Simulation summary

Calculations on Pa3Sb4 [I-43d] with r2SCAN meta-GGA yield a unit-cell parameter a of 9.144 angstrom. Calculations on substitutional Sb on the Si site (8-fold site) in LaMg4Si3 [P4/mmm] (1 in 12) with DFT (PBEsol) yield a unit-cell parameter a of 4.429 angstrom, a lattice parameter c of 8.743 angstrom, a mean dopant-site bond length (CN = 8) of 2.873 angstrom and an atomic volume change ΔΩ/Ω_0 of 2.064 %. As measured, YBi2O4Cl (P4/mmm) has a = 3.849, c = 8.885 Å (diffraction). With r2SCAN meta-GGA, we obtain for YBi2O4Cl [P4/mmm] a unit-cell parameter a of 3.864 angstrom and a lattice parameter c of 8.971 angstrom. Calculations on substitutional La on the Ba site in barium calcium tungsten oxide [I4/m] (1 in 6) with DFT (PBEsol) yield a unit-cell parameter a of 5.884 angstrom, a lattice parameter c of 8.348 angstrom, a mean dopant-site bond length (CN = 12) of 2.900 angstrom and an atomic volume change ΔΩ/Ω_0 of -1.072 %. In the lab, ZnSiP2 (I-42d) shows a = 5.4, c = 10.44 Å. With DFT (PBE), we obtain for chalcopyrite-type zinc silicon diphosphide a unit-cell parameter a of 5.419 angstrom and a lattice parameter c of 10.54 angstrom. Calculations on substitutional Mg on the Ag site in Pt2AgZn [Pmmm] (under +1% of biaxial strain in the (100) plane ({100} on the underlying tetragonal axes), 1 in 8) with DFT (PBEsol) yield a unit-cell parameter a of 2.796 angstrom, a unit-cell edge length b of 3.705 angstrom, a lattice parameter c of 5.815 angstrom, a mean dopant-site bond length (CN = 12) of 2.791 angstrom and an atomic volume change ΔΩ/Ω_0 of 0.011 %. With DFT (PBEsol), we obtain for substitutional Ni on the Co site (site 2 of 2) in TaMoCo6 [P-6m2] (1 in 18) a unit-cell parameter a of 5.067 angstrom, a lattice parameter c of 4.067 angstrom, a mean dopant-site bond length (CN = 12) of 2.521 angstrom and an atomic volume change ΔΩ/Ω_0 of 0.182 %. Calculations on substitutional W on the Ta site in VTaC2 [R-3m] (1 in 7) with DFT (PBE) yield a unit-cell parameter a of 3.074 angstrom, a lattice parameter c of 14.85 angstrom, a mean dopant-site bond length (CN = 6) of 2.191 angstrom and an atomic volume change ΔΩ/Ω_0 of -0.499 %. Calculations on an isolated sheet of SnZrO4 with DFT (PBEsol) yield a unit-cell parameter a of 3.224 angstrom, a unit-cell edge length b of 5.633 angstrom, an average nearest-neighbor distance ⟨d_NN⟩ of 2.099 angstrom, a vertical distance between the top and bottom atoms of 1.973 angstrom and a mean bond length at the Sn site for 6-fold coordination of 2.102 angstrom. With PBE+D3(BJ), we obtain for TaMoSSe3 [P3m1] (under +1% of biaxial strain in the (0001) plane) a unit-cell parameter a of 3.356 angstrom and a lattice parameter c of 12.45 angstrom. In experiments on PtHg2 (P4/mmm), a = 4.68, c = 2.91 Å. With r2SCAN meta-GGA, we obtain for PtHg2 [P4/mmm] a unit-cell parameter a of 4.789 angstrom and a lattice parameter c of 2.954 angstrom. Calculations on CoZnSiO4 [Imma] with DFT (PBEsol) yield a unit-cell parameter a of 5.615 angstrom, a unit-cell edge length b of 5.760 angstrom and a lattice parameter c of 8.415 angstrom. Calculations on substitutional Ga on the Ge site (site 6 of 9) in ordered Ge0.75Si0.25 [Cm] (5.56% Ga) with DFT (PBE) yield a unit-cell parameter a of 13.31 angstrom, a unit-cell edge length b of 3.991 angstrom, a lattice parameter c of 11.44 angstrom, a mean dopant-site bond length (CN = 4) of 2.460 angstrom and an atomic volume change ΔΩ/Ω_0 of -0.061 %. Calculations on substitutional B on the C site (next to 3 Si and 1 W) in WSiC2 [P3m1] (1 in 16) with DFT (PBE) yield a unit-cell parameter a of 3.146 angstrom, a lattice parameter c of 11.05 angstrom, a mean dopant-site bond length (CN = 4) of 2.009 angstrom and an atomic volume change ΔΩ/Ω_0 of 1.182 %. Calculations on In3GaSe3S [P3m1] with PBE+D3(BJ) yield a unit-cell parameter a of 3.933 angstrom and a lattice parameter c of 16.28 angstrom. In experiments on Al2CO (wurtzite type, P63mc), the density is 3.09 g/cm³ (X-ray density, x-ray diffraction). Calculations on aluminium monoxycarbide [P-6m2] with DFT (PBE) yield a unit-cell parameter a of 3.474 angstrom, a lattice parameter c of 4.092 angstrom, a mass density of 3.184 g/cc, an average nearest-neighbor distance ⟨d_NN⟩ of 2.006 angstrom and a minimum nearest-neighbour distance of 2.006 angstrom.